First-principles data

- (11-20)-oriented TiMoC2 surface (space group #166), 6.1 Å slab: GGA-PBEsol E_vac − EF 4.19 eV
- ScRu, (110) surface slab, film thickness ~9 Å: r²SCAN (remark: doubtful: the average over energy may be far from the value at the Fermi level itself, and can even change the other way) mean density of states in a window of roughly ±0.2 eV centred on EF 0.798 states/eV per atom
- Ti4NbRu5 (space group #83): GGA-PBEsol lattice parameter a 6.852 Å, c 3.068 Å
- (001)-oriented rock-salt zinc oxide surface (space group #225), 8.5 Å slab: GGA-PBEsol theoretical energy gap 0.82 eV; vs measured: bulk ZnO (hexagonal): band gap 3.3 eV (4 K, direct)
- (100)-oriented NiPb3P4 surface (space group #121), 14.8 Å slab: GGA-PBE mean nearest-neighbour (NN) spacing 2.386 Å, slab thickness between the outermost nuclei 13.26 Å, closest atom–atom distance 2.137 Å
- FeNi2 (space group I4/mmm), (100) surface, 3.8 Å film: EAM (force field) E_surf 2.08 J m-2
- cuprite (cuprous oxide): HSE03 theoretical minimum direct band gap 1.790 eV; vs measured: band gap 2.17 eV (cuprite)
- (10-10)-oriented ZnNiTe2 surface (space group #164), 3.7 Å slab: GGA-PBE mean density of states in a window of roughly ±0.2 eV centred on EF 0.468 states/eV per atom
- Ni3IrGe2Si2 (space group I4mm), (100) surface, 4.6 Å film: r²SCAN theoretical energy gap 0.00 eV
- In5P3Sb2 (space group #119): r²SCAN theoretical energy gap 0.26 eV
- thorium silicate (space group #141): GGA-PBEsol V/N 13.3 A^3/atom; vs measured: volume 13.39 Å³/atom (diffraction)
- Sn3N4 (space group I41/amd), Al substituting for Sn (4-fold site), 1 in 12: PBEsol+D3(BJ) (remark: doubtful: it includes the strain energy of another functional's geometry) substitution energy E_sub -0.74 eV
- (110)-oriented FeNi2Zn surface (space group #47), 8.1 Å slab: GGA-PBEsol E_surf 1.96 J m-2
- KNaH2, (110) surface slab, ≈10-Å-thick layer, film plane {100} in the underlying cubic frame, outermost K exchanged for Rb: HSE06@PBE electron affinity 0.60 eV
- Hf2TiC3 (space group I4/mmm), N substituting for C (next to 5 Hf and 1 Ti), 1 in 15: r²SCAN lattice parameter a 3.217 Å, c 13.61 Å, doped-site bond distance d_avg, averaged over the 6 nearest neighbours 2.284 Å, per-atom volume change ΔV/V0 -0.428 %
- HfMoN2 (space group P-6m2), Cr substituting for Mo, 1 in 9: MACE-MPA-0 (machine-learned potential) substitution energy E_sub -1.12 eV